Calculated properties

Within DFT-LDA, PbGa2O4 (space group Cc) (+1.5% biaxial strain in the (001) plane) is found to have a volume of 14.9 Å³/atom. Experimentally, unstrained PbGa2O4 (P1) has a volume of 15.07 Å³/atom (diffraction).
FeS (space group P63mc) was studied in GGA-PBE (remark: doubtful), where its volume equals 15.1 Å³/atom. When FeS (P-62c) is measured, the volume is 15.11 Å³/atom (diffraction).
Within r2SCAN meta-GGA, NbTiO₄ (space group P4̄m2) (6 GPa) is found to have a volume of 10.0 Å³/atom.
Ge (space group P4₃2₁2) was studied in GGA-PBEsol, where its volume equals 20.4 Å³/atom. Experiment gives Ge (P43212) a volume of 20.45 Å³/atom (diffraction).